{"compound": "MoAl7Ag8F32", "space_group": "P-1", "method": "r²SCAN", "remark": "the magnetic order is undecided", "site magnetic moment (max.) [Bohr magnetons]": 1.68, "net magnetization [T]": 0.06, "energy by which FM order is favored over the best competing order [meV per magnetic atom]": 0.0}
{"compound": "Au2Ag7(2-1-11)", "space_group": "P-31m", "method": "r²SCAN", "electron work function [eV]": 4.59}
{"compound": "InZnAu4Hf2", "space_group": "P4/mmm", "method": "r²SCAN", "E_form [eV atom⁻¹]": -0.46}
{"compound": "AlSi6C6NH", "space_group": "P-3m1", "method": "r2SCAN+rVV10", "volume [A^3/atom]": 10.3}
{"compound": "InPt4Ge3(110)", "space_group": "Cmc2_1", "system": "slab: large", "method": "BEEF-vdW, on RPBE's structures", "BEEF-vdW hydrogen adsorption energy E_ads [eV]": -0.04, "ΔE_CO* (BEEF-vdW) [eV]": -0.63, "difference in adsorption energies (H minus CO) at the BEEF-vdW level [eV]": 0.59}
{"compound": "K3SiPo3", "space_group": "C2/c", "method": "r2SCAN+rVV10", "volume [A^3/atom]": 38.3}
{"compound": "Pd5MgSi", "space_group": "P4/mmm", "method": "r²SCAN", "B_0 [GPa]": 155}
{"compound": "TlBH4 (thallium borohydride)", "space_group": "F-43m", "method": "r2SCAN+rVV10", "calculated band-gap energy [eV]": 4.19}
{"compound": "Ru2Tl2O7 pyrochlore", "method": "r²SCAN", "G [GPa]": 82, "E [GPa]": 212}
{"compound": "RbAs4O6BF4(110)", "space_group": "F-43m", "method": "r²SCAN", "valence band maximum below the vacuum level [eV]": 7.83}
{"compound": "W3ZrSr2Ba2O6N6", "space_group": "R-3m", "method": "r2SCAN+rVV10", "magnetic moment [Bohr magnetons per atom]": 0.00}
{"compound": "ThCo2La2SrO8", "space_group": "P4/nbm", "method": "HSE", "density ρ [g/cc]": 7.02, "energy above the convex hull of competing phases [meV atom⁻¹]": 39}
{"compound": "WV3", "space_group": "Fm-3m", "method": "r²SCAN", "magnetic moment [Bohr magnetons per atom]": 0.00}
{"compound": "Sc5N4(10-17)", "space_group": "R-3m", "method": "r²SCAN", "E_surf [J/m2]": 1.51}
{"compound": "Ir7Co3", "space_group": "C2/m", "method": "r²SCAN", "B_0 [GPa]": 304}
{"compound": "NaHoO2", "space_group": "R-3m", "method": "HSE", "remark": "4f levels left out", "calculated band-gap energy [eV]": 5.87}
{"compound": "AlRu3(0001)", "space_group": "P6_3/mmc", "method": "r²SCAN", "E_surf [J/m2]": 1.99}
{"compound": "InZn2AsTe2", "space_group": "P3m1", "method": "r2SCAN+rVV10", "volume [A^3/atom]": 28.2}
{"compound": "CeGeAsO6(2-1-12)", "space_group": "P312", "method": "r²SCAN", "E_surf [J/m2]": 1.06}
{"compound": "Cr2K2AsS3", "space_group": "R-3m", "method": "r²SCAN", "B_0 [GPa]": 55}
{"compound": "TaLuYb2O6", "space_group": "P2_1/c", "method": "r²SCAN", "B_0 [GPa]": 168}
{"compound": "kyawthuite (bismuth antimonate)", "method": "r²SCAN", "calculated band-gap energy [eV]": 3.36}
{"compound": "BeO (beryllia)", "space_group": "F-43m", "method": "r²SCAN", "magnetic moment [Bohr magnetons per atom]": 0.00}
{"compound": "ReB2-type MnB2", "space_group": "P63/mmc", "method": "r²SCAN", "volume [A^3/atom]": 7.7, "experiment": "MnB2 (P6/mmm): volume = 7.92 Å³/atom (diffraction)"}
{"compound": "NiTbB", "space_group": "P4/nmm", "method": "r²SCAN", "E_form [eV atom⁻¹]": -0.46}
{"compound": "Cs3K3Ge4O", "space_group": "P63mc", "method": "HSE", "calculated band-gap energy [eV]": 1.73}
{"compound": "HfAg2TeO6", "space_group": "P-31c", "method": "r²SCAN", "calculated band-gap energy [eV]": 0.74}
{"compound": "Th2TiN4", "space_group": "Cmce", "method": "r²SCAN", "E_form [eV atom⁻¹]": -1.84}
{"compound": "Cu3AsSe2S2(101)", "space_group": "C2", "method": "r²SCAN", "electron work function [eV]": 5.43}
{"compound": "AuBiO2", "space_group": "Pnma", "method": "HSE06 with spin-orbit coupling", "difference between the direct and fundamental band gaps (HSE06+SOC) [eV]": 0.61, "SOC-induced band gap narrowing (HSE06) [eV]": 0.27}
{"compound": "CaSrRbNF2", "space_group": "P3m1", "method": "r²SCAN", "magnetic moment [Bohr magnetons per atom]": 0.00}
{"compound": "Li5Si2", "space_group": "R-3m", "method": "r2SCAN+rVV10", "volume [A^3/atom]": 14.2}